Simulation summary

Compound & Space group & Case & experiment & Method & Result \\
\hline
Ag$_4$P$_2$O$_7$ & Fmm2, no. 42 & - & Ag4P2O7 (phase not stated): formation enthalpy = -453 kcal/mol (298 K) & r2SCAN & formation energy from the elements -1.38 eV/atom \\
Li$_5$Ni$_3$N$_3$ & P$\bar{6}$2m, no. 189 & - & - & r2SCAN & atomic volume 11.4 Å³ per atom \\
TiFe$_2$As & I4/mmm, no. 139 & - & - & PBE & mass per unit volume 7.94 g cm⁻³; decomposition energy (negative if stable) 179 meV atom⁻¹; atomization energy per atom 4.86 eV/atom; DOS at E$_F$ 0.34 per eV per atom \\
Zn3MnTe4 & R3m & - & - & r2SCAN & mass per unit volume 5.40 g cm⁻³; decomposition energy (negative if stable) 4 meV atom⁻¹; atomization energy per atom 2.66 eV/atom \\
CaYRu$_2$O$_6$ & Imm2, no. 44 & double counting: following, kelvin: 600 & - & PBEsol+DMFT at 600 K, paramagnetic & band gap of the paramagnetic state from DMFT 0.0 eV; DFT+DMFT mass enhancement factor 2.1; Sommerfeld coefficient γ per formula unit from DMFT 67.2 mJ/(mol K²); maximum persistent local magnetic moment along one axis in the paramagnetic state (DMFT) 0.9 μ_B; largest instantaneous local magnetic moment along one axis from DMFT 1.63 μ_B \\
LiZnP & F-43m & - & volume = 16.08 Å³/atom (diffraction) & r2SCAN & atomic volume 15.5 Å³ per atom \\
SrZrN$_2$ & R$\bar{3}$m, no. 166 & - & - & r2SCAN & shear modulus G 117 GPa; Young's modulus E 282 GPa \\
ZrCo$_2$B & R$\bar{3}$m, no. 166 & - & - & PBE & magnetization M 0.00 μ_B/atom \\
Bi$_2$Cu$_2$O$_5$Br & P4/mmm, no. 123 & - & - & r²SCAN+rVV10 & mass per unit volume 7.61 g cm⁻³; atomization energy per atom 3.86 eV/atom; DOS at E$_F$ 0.31 per eV per atom \\
Ba$_3$Bi$_2$Si$_3$O$_{12}$ & P$\bar{3}$, no. 147 & - & - & HSEsol & magnetization M 0.00 μ_B/atom \\
Li2HgO2 & I4/mmm & - & - & HSE06 & theoretical min. direct gap 4.59 eV; mass per unit volume 5.79 g cm⁻³ \\
CsCa2H5 & I4/mcm & - & - & r2SCAN & mass per unit volume 2.50 g cm⁻³; decomposition energy (negative if stable) 40 meV atom⁻¹; atomization energy per atom 2.60 eV/atom \\